DFT results

[PBE+U] brannerite-type MgV₂O₆ (remark: it relaxed far from the starting structure): formation energy = -2.55 eV per atom; vs experiment: formation enthalpy -2202 kJ/mol (298 K)
[BEEF-vdW] Heusler Pd₂TiSn: lattice constant a = 6.500 Å; vs experiment: a = 6.335 Å (cubic MnCu2Al-type full Heusler, 300 K, powder XRD)
[hybrid DFT (HSE06)] Sr2Bi2O5 (Pnma): formation energy = -1.96 eV per atom
[LAK] MnNi (P4/mmm, tetragonal): volume = 13.2 Å³ per atom; vs experiment: volume 11.89 Å³/atom (diffraction)
[HSEsol] scheelite ZrGeO₄: bulk modulus = 246 GPa; vs experiment: bulk modulus 238 GPa
[rVV10] C15 YFe₂: spin moment of Y = 0.31 μB, spin moment of Fe = 1.82 μB; vs experiment: ordered moment 1.77 μB (MgCu2 type, for Fe)
[r2SCAN-L] skutterudite CoAs₃ (Im-3, cubic): lattice constant a = 8.256 Å; vs experiment: a = 8.206 Å (skutterudite, 298 K)
[LC-ωPBE] rock-salt SnTe (Fm-3m), on the r2SCAN structure: calculated band gap = 3.53 eV; vs experiment: band gap 0.18 eV (NaCl type, 300 K)
[DFT (PBEsol)] rock-salt BaTe: lattice constant a = 6.945 Å; vs experiment: a = 6.99 Å (powder, X-ray diffraction)
[r2SCAN0] Th₂Se₅ (Pbcn, orthorhombic): calculated band gap = 2.34 eV
[RPBE] Be (P6₃/mmc, hexagonal): volume = 8.1 Å³ per atom; vs experiment: volume 8.11 Å³/atom (diffraction)
[revPBE+D3] CaTiSiO₅ (C2/c, monoclinic): bulk modulus = 127 GPa; vs experiment: bulk modulus 131.4 GPa (titanite structure, A2/a, isothermal, high-pressure phase, fit to data above 3.6 GPa, K' fixed at 4, high-pressure X-ray diffraction)
[LAK] CeAl₂ (Fd-3m, cubic): volume = 21.9 Å³ per atom; vs experiment: volume 21.74 Å³/atom (diffraction)
[r2SCAN0] KY(TeO₃)₂ (Pnma, orthorhombic): volume = 17.4 Å³ per atom; vs experiment: volume 17.39 Å³/atom (298 K, diffraction)
[vdW-DF-cx] Ba₃Bi₂TeO₉ (P-3c1, trigonal): formation energy = -2.06 eV per atom
[HSE06+D3] langasite-type Ca₃Ga₃TaSi₂O₁₄: calculated band gap = 5.99 eV
[hybrid DFT (HSE06)] cubic Sc2O3 (Ia-3), on the r2SCAN structure: calculated band gap = 5.69 eV; vs experiment: band gap 6.0 eV (approximate)
[AM05] B2 PdIn: formation energy = -0.54 eV per atom; vs experiment: formation enthalpy -122.8 kJ/mol (powder, 320 K, liquid-tin solution calorimetry)
[r2SCAN+rVV10] layered LiCoO₂: formation energy = -1.79 eV per atom; vs experiment: formation enthalpy -678.1 kJ/mol (powder, 298 K, high-temperature oxide melt drop solution calorimetry)
[SCAN] UB₂ (P6/mmm, hexagonal): magnetic moment = 0.00 μB per atom
[B3LYP] stibiocolumbite (NbSbO₄): calculated least direct gap = 4.32 eV; vs experiment: band gap 3.1 eV (powder, diffuse reflectance)
[DFT (r2SCAN)] δ-Y2S3 (P21/m): lattice constant a = 10.200 Å, cell angle β = 98.64 degrees
[RPBE] AgI (F-43m): volume = 39.2 Å³ per atom; vs experiment: volume 34.31 Å³/atom (diffraction)
[optB88-vdW] rutile FeF₂: bulk modulus = 103 GPa; vs experiment: bulk modulus 100 GPa (rutile, single crystal, 298 K, isothermal, K' fixed at 4.65, X-ray diffraction compression)
[PBE0] CoNb2O6 (Pbcn) (remark: of the electrons alone, at long wavelengths): refractive index = 2.20, birefringence = 0.117
[DFT (r2SCAN)] skutterudite CoSb₃: bulk modulus = 92 GPa; vs experiment: bulk modulus 95 GPa (skutterudite (CoAs3 type), powder, high-pressure XRD)
[PBE0] PbCl2-type SnCl₂: calculated band gap = 4.66 eV; vs experiment: band gap 3.9 eV (300 K, diffuse reflectance)
[r2SCAN with independent particles and HSE06's gap, where absorption reaches 1 per μm] Na3Sn2ClF6 (R-3c), on the r2SCAN structure (remark: by direct transitions alone, 0.24 eV above the indirect gap): calculated optical gap = 4.47 eV; vs experiment: optical gap 3.88 eV (UV-vis-NIR diffuse reflectance edge)
[r2SCANh] GdIn3 (Pm-3m) (remark: in its own antiferromagnetic order): magnetic moment = 0.00 μB per atom
[HSEsol] Li₃Al₂ (R-3m, rhombohedral): volume = 15.9 Å³ per atom
[DFT (r2SCAN)] MAX-phase Cr₂AlC: cohesive energy = 4.68 eV per atom
[optB86b-vdW] LaAuSb₂ (P4/nmm, tetragonal): volume = 25.9 Å³ per atom; vs experiment: volume 25.66 Å³/atom (diffraction)